Simulation summary

Calculations on AgMn [R-3m] with PBEsol (remark: not the ground state) yield a magnetization M of 1.87 μB/atom. Calculations on Hf3NbTi2C6 [C2/m] (+1% biaxial strain in the (001) plane) with PET-MAD-S 1.6 (machine-learned potential) yield an average volume per atom of 11.7 Å3/atom. With LDA, we obtain for CaCu2O8Sb2Sr2 [I4/mmm] (remark: doubtful) a density of electronic states g(E) within roughly 0.4 eV on either side of the Fermi level of 0.160 states/eV per atom. With PBEsol, we obtain for ScTlS2 [P63/mmc] (+2% biaxial strain in the (10-10) plane, other dimensions held) (remark: without LO-TO splitting) a highest Γ-point phonon frequency of 351 cm-1. Calculations on kieserite-type H2MgO5Se with HSE03 yield a computed smallest direct gap of 5.423 eV. Calculations on HgIn2Se4 [I-4] with r²SCAN yield a lattice constant a of 5.945 angstrom, a length of lattice vector c of 11.67 angstrom, a ρ of 6.009 g/cm^3 and an average nearest-neighbour interatomic distance of 2.621 angstrom. Experimentally, it has a = 5.764, c = 11.8 Å and a density of 6.331 g/cm³ (tetragonal, from X-ray lattice parameters). Calculations on CGeSi2 [Cm] (-0.5% (001) biaxial strain) with LDA yield a density of electronic states g(E) within roughly 0.2 eV on either side of the Fermi level of 0.387 states/eV per atom. With PET-OMat-S (machine-learned potential), we obtain for Ba2O6PV [P4/mmm] an average volume per atom of 12.7 Å3/atom. Calculations on alpha-GeS (+1% (100) biaxial strain) with rSCAN yield an orientationally averaged effective hole mass (harmonic average) of 0.502 m0. In the lab, unstrained GeS (orthorhombic layered, Pnma) shows a hole mass of 1.59 m_e (along b, 77 K, ARPES). With optB88-vdW, we obtain for h-BN [P63/mmc] (-3% (0001) biaxial strain) a strain energy of 59.12 meV atom⁻¹ and a mean in-plane stress σ∥ (positive = tensile) of -37.40 GPa. Calculations on MoSeTe [Pm] with PBE+D3(BJ) yield an E_form of -0.39 eV per atom. Calculations on AgAsSe2 [R-3m] with r²SCAN yield a lattice constant a of 3.892 angstrom, a length of lattice vector c of 19.60 angstrom, a ρ of 6.600 g/cm^3 and an average nearest-neighbour interatomic distance of 2.754 angstrom. Experiment gives it a = 3.915, c = 20.376 Å (diffraction).